Calculated properties

Zn3S2Se [P3m1, trigonal], +2.4% biaxial strain in the (11-20) plane by Stillinger-Weber (force field) => volume per atom 21 Å3/atom
GeSn2N4 [P2_1/m, monoclinic], at 5 GPa by PET-OMAD-S (machine-learned potential) => volume per atom 14 Å3/atom
TiMoSi2 [Pmm2, orthorhombic], -1.5% biaxial strain in the (001) plane by DFT (LDA) => volume per atom 14 Å3/atom
PtAgIn4 [P4/mmm, tetragonal] by DFT-PBE => volume per atom 24 Å3/atom
sudburyite (PdSb) [P6_3/mmc, hexagonal] by vdW-DF-cx => volume per atom 20 Å3/atom [experiment: volume 20.10 Å³/atom (diffraction)]
Si6Ge5Sn [P3m1, trigonal], +2% uniaxial strain along [0001] by PET-OMat-S (machine-learned potential) => volume per atom 23 Å3/atom
MgGeO3 [R32, rhombohedral], +1.6% biaxial strain in the (11-20) plane by DFT-r2SCAN => volume per atom 10 Å3/atom [experiment: unstrained MgGeO3 (C2/c): volume 10.88 Å³/atom (293 K, diffraction)]
rock-salt HfN [Fm-3m], at 1.5 GPa by DFT (LDA) => volume per atom 11 Å3/atom [experiment: HfN (Fm-3m) at ambient pressure: volume 11.53 Å³/atom (diffraction)]
ZrMoC2 [R-3m, rhombohedral], -2.4% uniaxial strain along [0001] by optB88-vdW => volume per atom 11 Å3/atom
KSn2Cl5 [I4/mcm], at 4 GPa by DFT-PBE => volume per atom 24 Å3/atom
wurtzite InP by MACE-MPA-0 (machine-learned potential) => volume per atom 27 Å3/atom [experiment: InP (F-43m): volume 25.41 Å³/atom (diffraction)]
Au5Sn [R32], +1.6% biaxial strain in the (10-10) plane by DFT (LDA) => volume per atom 18 Å3/atom [experiment: unstrained Au5Sn (R32): volume 17.88 Å³/atom (diffraction)]
TiGe [F-43m] by DFT-PBEsol => volume per atom 24 Å3/atom
PtNiAgCu5 [Pmm2, orthorhombic] by DFT-PBEsol => volume per atom 12 Å3/atom
MoRe2O9 [P4/mmm], +2% biaxial strain in the (100) plane by DFT-PBE => volume per atom 14 Å3/atom
SnGeSTe [R3m, rhombohedral] by DFT-PBEsol => volume per atom 25 Å3/atom
CdSnSiGeO7 [P1, triclinic] by SevenNet-0+D3(BJ) (machine-learned potential) => volume per atom 13 Å3/atom
Nb2WMoS8 [P3m1, trigonal], +3% biaxial strain in the (0001) plane by GFN1-xTB (tight binding) (remark: doubtful: it relaxed to a cell whose proportions differ from the given one's by over 8%) => volume per atom 18 Å3/atom
PbSi7C8 [P3m1, trigonal], at 20 GPa by DFT-PBEsol => volume per atom 10 Å3/atom
Mg2CdZn2Te5 [Imm2] by PET-MAD-S 1.6+D3(BJ) (machine-learned potential) => volume per atom 31 Å3/atom
rocksalt VC [Fm-3m, cubic] by WC => volume per atom 9 Å3/atom [experiment: volume 9.14 Å³/atom (diffraction)]
rocksalt TiC [Fm-3m, cubic], at 12 GPa by rSCAN => volume per atom 10 Å3/atom [experiment: TiC (Fm-3m) at ambient pressure: volume 10.13 Å³/atom (diffraction)]
BN [Fmm2], +1% uniaxial strain along [010] by vdW-DF-cx => volume per atom 9 Å3/atom [experiment: unstrained BN (F-43m): volume 5.91 Å³/atom (diffraction)]
AgAl4 [P-6m2, hexagonal], -1% biaxial strain in the (11-20) plane by PET-MAD-S 1.6 (machine-learned potential) => volume per atom 16 Å3/atom
La2SSe2 [P-6m2, hexagonal], -1.2% biaxial strain in the (10-10) plane by PET-MAD-S 1.6+D3(BJ) (machine-learned potential) => volume per atom 34 Å3/atom
AlB5As6 [Amm2, orthorhombic] by DFT (LDA) => volume per atom 19 Å3/atom
SrTiO3 [R3m] by AM05 => volume per atom 12 Å3/atom [experiment: SrTiO3 (Pm-3m): volume 11.91 Å³/atom (diffraction)]
Ta3Mn3Sb2 [Pmm2, orthorhombic], +1.2% biaxial strain in the (010) plane by DFT-PBE => volume per atom 17 Å3/atom
Ga2PAs [Pm, monoclinic], -1.2% biaxial strain in the (010) plane by DFT-PBE => volume per atom 22 Å3/atom
TiTaW2 [P-3m1, trigonal], -1% uniaxial strain along [11-20] by DFT-PBEsol => volume per atom 16 Å3/atom
BaLaSn2O6 [R32, rhombohedral] by DFT-PBE => volume per atom 15 Å3/atom
K2Si4O9 [P-1], -0.8% uniaxial strain along [100] by DFT-PBEsol => volume per atom 16 Å3/atom [experiment: unstrained K2Si4O9 (P63/m): volume 12.00 Å³/atom (diffraction)]